monoclinic MnFe2Al2O7 (#9) | DFT (r2SCAN) | net magnetization: 0.00 μB/atom
monoclinic LiAgO (#15), at p = 2.5 GPa | DFT (r2SCAN) | unit cell dimension a: 6.736 Å | lattice parameter b: 7.414 Å | lattice constant c: 6.130 Å | mass density: 5.754 g/cc | average distance from each atom to its closest neighbor: 1.915 Å | average distance from the Ag site to its 2 nearest neighbors: 2.092 Å
rhombohedral GaAlS3 (#148) | HSE06@PBE | calculated lowest direct band-gap energy E_dir: 2.840 eV
hexagonal ordered W0.25Mo0.75S2 (#187) | DFT (LDA) | calculated lowest direct band-gap energy E_dir: 1.522 eV
h-BN (#194), ε_biax = -2% in the (0001) plane | rVV10 | calculated energy band gap: 3.75 eV [lab value: unstrained BN (hexagonal, P63/mmc): band gap = 5.9 eV (direct)]
cubic perovskite SrSnO3 | GW (G0W0 from PBE) | calculated energy band gap: 3.04 eV [lab value: SrSnO3 (orthorhombic perovskite, Pnma): band gap = 4.27 eV (indirect)]
orthorhombic Ga7P6As (#44), +2% strain along [100], no Poisson relaxation | DFT (LDA) | me*: 0.07 m0
hexagonal YPO4 (#180) | PET-OMat-S (machine-learned potential) | atomic volume: 14.5 Å3/atom [lab value: YPO4 (I41/amd): volume = 11.94 Å³/atom (diffraction)]
Ga3ScO6 (R3) | DFT (PBE) | atomic volume: 10.5 Å3/atom
tetragonal ordered YSc0.5In0.5N2 (#99) | DFT (PBE) | reciprocal of the direction-averaged inverse hole effective mass: 0.379 m0
hexagonal CuTiN2 (#194) | DFT (PBE) (remark: doubtful: it includes the strain energy of another functional's geometry) | enthalpy of formation: -0.20 eV/atom
hexagonal Sc2MoN2O2 (#187) | DFT (LDA) | density of states within about 0.2 eV of the Fermi energy: 0.429 states/eV per atom
orthorhombic AlNbO4 (#44), (001) biaxial strain, ε∥ = +3%, ε⊥ = 0 | DFT (LDA) (remark: doubtful) | reciprocal of the direction-averaged inverse hole effective mass: 1.711 m0
orthorhombic ScHf2Nb (#25), (001) biaxial strain, ε∥ = -3%, ε⊥ = 0 | DFT (LDA) | density of states within about 0.2 eV of the Fermi energy: 1.028 states/eV per atom | average Fermi velocity: 2.846 10⁵ m/s
orthorhombic Co2NiSi6 (#65) | DFT (PBE) | mass density: 4.926 g/cc | average distance from each atom to its closest neighbor: 2.317 Å | unit cell dimension a: 5.373 Å | lattice parameter b: 16.14 Å | lattice constant c: 5.367 Å
tetragonal CoCuAl (#107) | MS2 | average Fermi velocity: 4.487 10⁵ m/s
orthorhombic Ta2O5 (#65), (001) biaxial strain, ε∥ = +1%, ε⊥ = 0 | DFT (PBEsol) (remark: doubtful) | me*: 0.40 m0
tetragonal HfZr2N3 (#139), ε_biax = -1% in the (100) plane | PET-MAD-S 1.6 (machine-learned potential) | atomic volume: 11.8 Å3/atom
PtCd2Zn (P4/mmm) | DFT (LDA) | atomic volume: 16.7 Å3/atom
hexagonal W2Mn3Si (#194), -1.2% axial strain in the [0001] direction | MACE-MPA-0 (machine-learned potential) | total energy per atom referenced to zero strain: 1.459 meV/atom | uniaxial stress (+ tensile, − compressive): -3.141 GPa
15R-SiC (#160) | DFT (PBE) | unit cell dimension a: 3.093 Å | lattice constant c: 37.96 Å | mass density: 3.175 g/cc | average distance from each atom to its closest neighbor: 1.894 Å | minimum Si–neighbor distance d_min: 1.893 Å [lab value: a = 3.08, c = 37.7 Å (15-layer polytype), density = 3.21 g/cm³ (15R)]
InGaAl2N4 (Pm) | DFT (LDA) | atomic volume: 11.6 Å3/atom
rhombohedral Th2Zn17 (#166) | DFT (r2SCAN) | density of states within about 0.4 eV of the Fermi energy: 0.222 states/eV per atom
rhombohedral Zr5Fe4As4 (#160) | DFT (PBE) | unit cell dimension a: 4.133 Å | lattice constant c: 45.29 Å